{"formula": "WCrS2Se2", "sg": "P3m1", "xc": "vdW-DF-cx", "lowest q = 0 optical phonon frequency ν_opt (minus sign if imaginary) [cm-1]": 32.42}
{"formula": "Sb2Te3", "case": "two-dimensional crystal", "xc": "DFT (PBEsol)", "lowest q = 0 optical phonon frequency ν_opt (minus sign if imaginary) [cm-1]": 48.08}
{"formula": "ordered Si0.5Ge2.5N4", "sg": "Pm", "case": "biaxial ε∥ = +2.4%, (001) plane", "xc": "HSE06@PBE", "theoretical E_gap [eV]": 3.43}
{"formula": "CuCr4AlTe8", "sg": "F-43m", "xc": "MACE-MPA-0 (machine-learned potential)", "lowest q = 0 optical phonon frequency ν_opt (minus sign if imaginary) [cm-1]": 62.36}
{"formula": "CaPbTi2O6", "sg": "P4mm", "case": "at a pressure of 7.5 GPa", "xc": "DFT (PBE)", "theoretical E_gap [eV]": 2.05}
{"formula": "Al2PAs", "sg": "R3m", "case": "-1% biaxial strain in the (0001) plane", "xc": "GFN1-xTB (tight binding)", "atomic volume [Å3/atom]": 21.2}
{"formula": "FePtAuNi", "sg": "Pmmm", "xc": "PET-OMat-S (machine-learned potential)", "atomic volume [Å3/atom]": 14.2}
{"formula": "SbFeO3", "sg": "R3c", "case": "+1.5% shear strain between [11-20] and [0001]", "xc": "PET-OMat-S (machine-learned potential)", "E_strained − E_unstrained [meV per atom]": 0.148, "shear stress [GPa]": 0.202}
{"formula": "ZrO2", "sg": "P42/nmc", "case": "biaxial ε∥ = -3%, (001) plane", "expt.": "unstrained ZrO2 (tetragonal, P42/nmc): a = 5.11 Å (face-centred fluorite-type cell), density 6.1 g/cm³", "xc": "DFT (PBE)", "unit cell dimension a [Å]": 3.514, "unit cell dimension c [Å]": 5.363, "crystal density [g/cc]": 6.179, "average nearest-neighbor distance ⟨dNN⟩ [Å]": 2.049, "shortest bond length from Zr to its first coordination sphere [Å]": 2.049, "longest Zr bond length in the first coordination shell [Å]": 2.049}
{"formula": "ordered HfS0.5SeTe0.5", "case": "two-dimensional crystal, -1.6% in-plane biaxial strain", "xc": "DFT (PBE)", "theoretical E_gap [eV]": 0.00}
{"formula": "YGa2N3", "sg": "P-3m1", "xc": "DFT (PBE)", "E_f [eV per atom]": -0.46}
{"formula": "L12 LaSn3", "sg": "Pm-3m", "expt.": "Debye temperature 205 K (calorimetric, experimental value quoted from Bucher et al.)", "xc": "DFT (PBE)", "(ρλ)_avg over directions [10⁻¹⁶ Ω m²]": 9.861, "Voigt-Reuss-Hill Poisson ratio ν_VRH": 0.287, "speed of sound (longitudinal, polycrystalline) [km/s]": 3.529, "transverse sound velocity vt of the polycrystalline aggregate [km/s]": 1.930, "Debye temperature ΘD from the average sound velocity [K]": 211.3}
{"formula": "wurtzite AlAs", "sg": "P63mc", "case": "biaxial ε∥ = -1%, (10-10) plane", "expt.": "unstrained AlAs (zinc blende, F-43m): highest zone-centre phonon 363 cm⁻¹ (Raman)", "xc": "GFN1-xTB (tight binding)", "remark": "without LO-TO splitting", "highest optical phonon frequency at Γ [cm-1]": 354}
{"formula": "Hg2STe", "sg": "P4/mmm", "xc": "DFT (PBE)", "electronic DOS in a window of about ±0.2 eV centered on the Fermi energy [states/eV per atom]": 0.476, "average Fermi velocity [10⁵ m/s]": 6.261}
{"formula": "YAlO3", "sg": "R-3c", "case": "initialized in the R-3c phase", "expt.": "YAlO3 (perovskite, Pnma): formation enthalpy -1813.4 kJ/mol (298 K)", "xc": "DFT (PBE)", "E_f [eV per atom]": -3.28}
{"formula": "Ga2TeSe", "sg": "R3m", "case": "+2.25% uniaxial strain along [1-100]", "xc": "revPBE+D3", "atomic volume [Å3/atom]": 29.0}
{"formula": "H12CuSnN2O6", "sg": "P-1", "case": "-3% biaxial strain in the (100) plane", "xc": "r²SCAN+D3(BJ)", "hole eff. mass (directional harmonic avg.) [m₀]": 2.329, "highest spin moment of any atom [μB]": 0.649, "E_strained − E_unstrained [meV per atom]": 5.725, "average of the two in-plane principal stresses (tension taken as positive) [GPa]": -3.763}
{"formula": "ordered Sn0.3Ge0.7", "sg": "R3m", "case": "biaxial ε∥ = +1.5%, (0001) plane", "xc": "DFT (PBE)", "atomic volume [Å3/atom]": 28.3}
{"formula": "ZrVN2", "sg": "P-3m1", "case": "-1.5% biaxial strain in the (0001) plane", "xc": "SevenNet-l3i5 (machine-learned potential)", "lowest q = 0 optical phonon frequency ν_opt (minus sign if imaginary) [cm-1]": 142.8}
{"formula": "Pb5Ge2Si5", "sg": "P3m1", "case": "at 4 GPa", "xc": "DFT (LDA)", "electronic DOS in a window of about ±0.4 eV centered on the Fermi energy [states/eV per atom]": 0.349}
{"formula": "MgAl", "sg": "P-6m2", "xc": "WC", "total energy with respect to the CuPt structure type [meV per atom]": 15.35}
{"formula": "La2NiAl8", "sg": "P4/mmm", "xc": "MACE-MPA-0 (machine-learned potential)", "atomic volume [Å3/atom]": 20.0}
{"formula": "MnCoNi6", "sg": "P4/mmm", "xc": "MACE-MPA-0 (machine-learned potential)", "atomic volume [Å3/atom]": 11.2}
{"formula": "SnSi3CGe3", "sg": "Amm2", "case": "under uniaxial strain of +2% in the [010] direction", "xc": "DFT (PBEsol)", "longest Ge bond length in the first coordination shell [Å]": 2.662}